Simulation summary

At the r2SCAN+rVV10 level, rock-salt GeTe shows a volume of 26.3 Å³ per atom. In the lab, it shows a volume of 26.81 Å³/atom (diffraction). According to DFT (r2SCAN), BaFe4Sb12 (space group Im-3) has a volume of 23.3 Å³ per atom. According to DFT (r2SCAN), Mn3Co4Ge (space group I4/mmm) has a volume of 11.5 Å³ per atom. At the r2SCAN+rVV10 level, monoclinic Ba2Sn3S8 (space group #12) shows a volume of 27.4 Å³ per atom.